Simulation summary

SrIn2S4 (strontium thioindate) (Cccm), +4.5% shear strain between [010] and [100]
functional: HSE06@PBE
calculated direct band gap: 3.041 eV

In2GaP3 (P3m1)
functional: DFT-HSE06
calculated direct band gap: 1.066 eV

Rb2PdCl4 (rubidium tetrachloropalladate(II)) (P4/mmm), +0.8% biaxial strain in the (001) plane
functional: DFT-PBE
ΔE vs. the undeformed cell: -0.087 meV atom⁻¹
⟨σ_∥⟩ (tension positive): 0.167 GPa

KLaMn2O6 (P4/mmm), spins ferromagnetic
functional: DFT-PBEsol
volume per atom: 10.9 Å^3/atom

wurtzite AlP (P63mc)
functional: CHGNet 0.3.0 (machine-learned potential)
volume per atom: 20.9 Å^3/atom

MgZnS2 (P-4m2)
functional: DFT (LDA)
remark: without LO-TO splitting
highest Γ-point phonon frequency: 360 cm⁻¹

MnCoP (Pnma)
functional: DFT (LDA)
mass per unit volume: 7.690 g/cm³
mean NN distance: 2.197 angstrom
unit cell dimension a: 5.644 angstrom
b: 3.400 angstrom
c lattice constant: 6.519 angstrom
mean Co-site bond distance (CN = 12): 2.450 angstrom
measured: a = 5.947, b = 3.504, c = 6.726 Å (diffraction, on the paper's own axes)

CdZnO2 (R-3m)
functional: DFT-PBE
volume per atom: 11.9 Å^3/atom

CsCdI2Br (C2)
functional: DFT-PBEsol
E_form: -1.19 eV/atom

InGaAlN3 (P3m1), +1.5% biaxial strain in the (11-20) plane
functional: HSE06@PBE
calculated direct band gap: 2.465 eV

Cd5HgS6 (P3m1), +3.38% shear strain between [0001] and [11-20]
functional: DFT-PBEsol
direction-averaged hole mass m_h (harmonic mean): 0.268 m_e
ΔE vs. the undeformed cell: 1.305 meV atom⁻¹
shear stress: 0.495 GPa

In3GaAs3Bi (Amm2)
functional: DFT-PBEsol
E_form: -0.07 eV/atom

ZrNiSi2 (P4/mmm)
functional: DFT-PBEsol
E_form: -0.57 eV/atom

W2Mo2SSe7 (P3m1)
functional: PBE+D3(BJ)
volume per atom: 19.5 Å^3/atom

ZnPb2SnO5 (P3m1), +0.8% biaxial strain in the (0001) plane
functional: rev-vdW-DF2
ΔE vs. the undeformed cell: 1.231 meV atom⁻¹
⟨σ_∥⟩ (tension positive): 1.659 GPa

CaZn2PSb (P3m1)
functional: DFT-PBEsol
density of states within about 0.2 eV of the Fermi energy: 0.053 states/eV per atom